DFT results

r2SCAN run on tetragonal AcCsF4 in P4/mmm finished: electron DOS effective mass = 0.55 m_0, 300 K effective density of conduction-band states NC = 1e+19 cm^-3, energy difference between the first and second conduction bands = 1.27 eV, hole mass = 5.4 m_0, hole DOS effective mass = 7.2 m_0, effective density of states in the valence band at 300 K = 4.9e+20 cm^-3
r2SCAN run on RhRuF6 in R-3 finished: Vzz at the Rh nucleus = -0.45 ×10²¹ V/m², ηQ(Rh) = 0.12, Vzz at the Ru nucleus = 17.7 ×10²¹ V/m², ηQ(Ru) = 0.01, modulus of the ruthenium nuclear quadrupole coupling e²Qq/h = 197 MHz, highest Ru NQR frequency = 59.1 MHz
r2SCAN run on cubic HfNbV4 in F-43m finished: real part of the dielectric constant at a wavelength of 633 nm = 3.2, imaginary part of the dielectric constant at a wavelength of 633 nm = 39
r2SCAN+rVV10 run on orthorhombic BiSe5Y7 in Cmcm finished: N(EF) including spin-orbit coupling = 0.51 per eV per atom
r2SCAN run on MnNiAs4 in P2/m finished: electron occupation of the 3d subshell per manganese atom = 5.6, normalized first moment of the occupied Mn 3d projected density of states about EF = -3.07 eV, electron occupation of the 3d subshell per nickel atom = 8.7, normalized first moment of the occupied Ni 3d projected density of states about EF = -2.80 eV, electron occupation of the 4s subshell per arsenic atom = 1.7, normalized first moment of the occupied As 4s projected density of states about EF = -11.17 eV
r2SCAN+U run on orthorhombic Ba4Mn3O10 in Cmce finished: highest spin moment in any atom-centred sphere = 2.55 μ_B, average spin splitting within 1 eV below the valence band maximum = 0.007 eV, average spin splitting in the lowest 1 eV of unoccupied states = 0.002 eV, E(best non-AM order) − E(best AM order) = -0.1 meV per magnetic atom [experimental value: ordered moment = 2.23 μB (orthorhombic, zigzag chains of face-sharing trimers, powder, for Mn, neutron diffraction)]
r2SCAN+rVV10 run on RbTlPaCl6 in P-31c finished: me* in the ab plane = 20 m_0, electron effective mass along c = 17 m_0
r2SCAN run on Tl2CaSnO6 in R3 finished: E_above_hull = 26 meV per atom, cohesive energy (E_coh) = 4.27 eV atom⁻¹, volumetric mass density = 7.98 g/cm3, formation energy E_f calculated with spin–orbit coupling (SOC) = -1.595 eV atom⁻¹